{"compound": "Cu2MgSiS2Se2", "space_group": "Fmm2", "system": "antimony-for-silicon substitution (SbSi), 1/4 substitution", "method": "DFT-r2SCAN", "lattice constant a [Å]": 7.877, "lattice constant b [Å]": 7.863, "lattice constant c [Å]": 10.77, "mean distance from the doped site to its 4 nearest neighbours [Å]": 2.585, "change in volume per atom [%]": 3.359}
{"compound": "AgPt5Si", "space_group": "P4/mmm", "method": "DFT-r2SCAN", "lattice constant a [Å]": 3.924, "lattice constant c [Å]": 7.105}
{"compound": "Zn5MgS3Se3", "space_group": "Pm", "system": "phosphorus-for-sulfur substitution (PS) (site 1 of 3), 1/6 substitution", "method": "DFT-r2SCAN", "lattice constant a [Å]": 6.753, "lattice constant b [Å]": 3.946, "lattice constant c [Å]": 9.768, "mean distance from the doped site to its 4 nearest neighbours [Å]": 2.369, "change in volume per atom [%]": 0.270}
{"compound": "Al2Ga3InP6", "space_group": "C222", "method": "DFT-r2SCAN", "lattice constant a [Å]": 5.548, "lattice constant b [Å]": 16.57, "lattice constant c [Å]": 5.533}
{"compound": "Pt2MoSiGe2", "space_group": "Pmc2_1", "method": "DFT-r2SCAN", "lattice constant a [Å]": 3.547, "lattice constant b [Å]": 9.415, "lattice constant c [Å]": 5.588}
{"compound": "AlMnF5", "space_group": "Cmcm", "method": "DFT-r2SCAN", "lattice constant a [Å]": 3.588, "lattice constant b [Å]": 9.879, "lattice constant c [Å]": 9.504, "experiment": "a = 3.584, b = 9.854, c = 9.537 Å (diffraction, on the paper's own axes)"}
{"compound": "ZrYN2", "space_group": "R-3m", "method": "DFT-r2SCAN", "lattice constant a [Å]": 3.325, "lattice constant c [Å]": 16.48}
{"compound": "Mn4SnO8", "space_group": "C2/m", "method": "DFT-r2SCAN", "remark": "not the ground state", "lattice constant a [Å]": 10.13, "lattice constant b [Å]": 5.632, "lattice constant c [Å]": 5.523}
{"compound": "SnIn3Cu4", "space_group": "Pmm2", "method": "DFT-r2SCAN", "lattice constant a [Å]": 3.515, "lattice constant b [Å]": 4.122, "lattice constant c [Å]": 9.725}
{"compound": "InCuLa", "space_group": "P31m", "system": "tin-for-indium substitution (SnIn), 1/9 substitution", "method": "DFT-r2SCAN", "lattice constant a [Å]": 7.573, "lattice constant c [Å]": 4.264, "mean distance from the doped site to its 12 nearest neighbours [Å]": 3.206, "change in volume per atom [%]": 0.024}
{"compound": "AlGaPdRu", "space_group": "F-43m", "system": "tin-for-gallium substitution (SnGa), 1/8 substitution", "method": "DFT-r2SCAN", "lattice constant a [Å]": 6.061, "mean distance from the doped site to its 8 nearest neighbours [Å]": 2.673, "change in volume per atom [%]": 1.718}
{"compound": "ZrTiTe4", "space_group": "P2/m", "method": "r2SCAN+rVV10", "lattice constant a [Å]": 6.647, "lattice constant b [Å]": 3.892, "lattice constant c [Å]": 6.751, "experiment": "c = 6.55 Å (X-ray diffraction, on the paper's own axes)"}
{"compound": "Hg2Ca", "space_group": "P6/mmm", "method": "DFT-r2SCAN", "lattice constant a [Å]": 4.924, "lattice constant c [Å]": 3.615, "density [g/cm³]": 9.653, "mean distance to the nearest neighbour [Å]": 3.018, "shortest distance between two atoms [Å]": 2.843, "experiment": "a = 4.887, c = 3.573 Å (cell quoted from ICSD entry 58901)"}
{"compound": "CuNi3", "space_group": "C2/m", "method": "DFT-PBEsol", "lattice constant a [Å]": 8.173, "lattice constant b [Å]": 2.461, "lattice constant c [Å]": 4.274, "density [g/cm³]": 9.401, "mean distance to the nearest neighbour [Å]": 2.448, "β of the conventional cell [°]": 100.1}
{"compound": "Sr2Pt4Ga3Sn", "space_group": "P-4m2", "method": "DFT-r2SCAN", "lattice constant a [Å]": 4.477, "lattice constant c [Å]": 10.28}
{"compound": "AlGaCuHf", "space_group": "Pmmm", "system": "zinc-for-gallium substitution (ZnGa), 1/8 substitution", "method": "DFT-r2SCAN", "lattice constant a [Å]": 3.935, "lattice constant b [Å]": 3.949, "lattice constant c [Å]": 4.039, "mean distance from the doped site to its 12 nearest neighbours [Å]": 2.794, "change in volume per atom [%]": -0.009}
{"compound": "Al3Rh2Ti", "system": "(110)-oriented film, thickness ≈ 8 Å, indices referred to the ordered cell", "method": "DFT-PBEsol", "lattice constant a [Å]": 4.152, "lattice constant b [Å]": 9.785, "mean distance to the nearest neighbour [Å]": 2.548, "height between the outermost atoms [Å]": 6.480}
{"compound": "Zn5MgS5Se", "space_group": "R3m", "system": "chlorine-for-sulfur substitution (ClS) (site 4 of 5), 1/20 substitution", "method": "DFT-r2SCAN", "lattice constant a [Å]": 3.889, "lattice constant c [Å]": 57.34, "mean distance from the doped site to its 4 nearest neighbours [Å]": 2.638, "change in volume per atom [%]": 1.337}
{"compound": "Ir2HgO6", "space_group": "P-31m", "method": "DFT-r2SCAN", "lattice constant a [Å]": 5.288, "lattice constant c [Å]": 4.723}
{"compound": "K16Au4TeCl11", "space_group": "I4/mmm", "method": "DFT-r2SCAN", "lattice constant a [Å]": 12.90, "lattice constant c [Å]": 12.94}
{"compound": "In2ScYN4", "space_group": "I-4m2", "method": "DFT-r2SCAN", "lattice constant a [Å]": 4.733, "lattice constant c [Å]": 9.242, "density [g/cm³]": 6.731, "mean distance to the nearest neighbour [Å]": 2.279, "shortest distance between two atoms [Å]": 2.237}
{"compound": "L12 AlPt3", "system": "titanium-for-platinum substitution (TiPt), doped with 4.17% titanium", "method": "DFT-r2SCAN", "lattice constant a [Å]": 3.896, "mean distance from the doped site to its 12 nearest neighbours [Å]": 2.747, "change in volume per atom [%]": 0.369}
{"compound": "CuBSSe", "space_group": "I212121", "method": "DFT-r2SCAN", "lattice constant a [Å]": 5.033, "lattice constant b [Å]": 5.238, "lattice constant c [Å]": 9.351}
{"compound": "CuGeAsTe", "space_group": "R3m", "method": "DFT-r2SCAN", "lattice constant a [Å]": 4.112, "lattice constant c [Å]": 20.12}